Calculations on Al incorporated on the Mo sublattice in NbMoSe2Te2 (P3m1) (1/4 substitution) with PET-OMat-S (machine-learned potential) (remark: doubtful: it includes the strain energy of another functional's geometry) yield a substitution energy of 1.53 eV.
With r2SCAN, we obtain for HgPb2SnS4 (P2/m) a cell volume per atom of 24.6 Å^3/atom.
With PET-OMat-S (machine-learned potential), we obtain for Zn3S2Se (Cc) a cell volume per atom of 21.3 Å^3/atom.
Calculations on a 2D form of 3R-NbS2 (1-layer) with LDA yield a vacuum work function of 6.41 eV.
Calculations on a neutral vacancy on the Si sublattice in SrAg2Si2 (I4/mmm) (25 atoms/cell) with PBE yield a density of states within about 0.4 eV of the Fermi energy of 0.349 states/eV per atom.
Calculations on Ni2SbAs (P-6m2) with PBEsol yield a density of states within about 0.2 eV of the Fermi energy of 0.517 states/eV per atom and an average Fermi velocity of 5.842 10⁵ m/s.
With PBE, we obtain for a (110) slab of rocksalt ScN (d_slab = 9.6 Å) a calculated E_g (direct) of 0.817 eV. In the lab, bulk ScN (rock-salt, Fm-3m) shows a smallest direct gap of 2.1 eV.
With revPBE+D3(BJ), we obtain for a neutral Mg-on-Zn antisite in MgZn2O3 (I-4m2) (under -2.4% of biaxial strain in the (001) plane, 30-atom cell, from the pure elements) (remark: doubtful: it includes the strain energy of another functional's geometry) a formation energy of -2.33 eV.
With r2SCAN, we obtain for a (010) slab of Ga3AlN2P2 (Cm) (d_slab = 3.5 Å) a CBM depth below vacuum of 3.15 eV.
Calculations on ZrSiC2 (R3m) (ε_biaxial = +3.6%, strain plane (0001) in the ordered-cell basis) with r2SCAN yield a calculated width of the largest electronic gap close to E_F of 1.477 eV and a calculated gap between the highest occupied and lowest unoccupied levels of 1.477 eV.
Calculations on a neutral Mg antisite on the Co site in Mg2CoO4 (Fd-3m) (28 atoms per supercell, pure elements as reference) with PBE (remark: doubtful) yield a formation energy of -1.48 eV.
With r2SCAN, we obtain for θ-TaN (P-6m2) a lattice constant a of 2.941 Å and a c lattice constant of 2.889 Å. In experiments on it, a = 2.934, c = 2.883 Å (powder XRD refinement).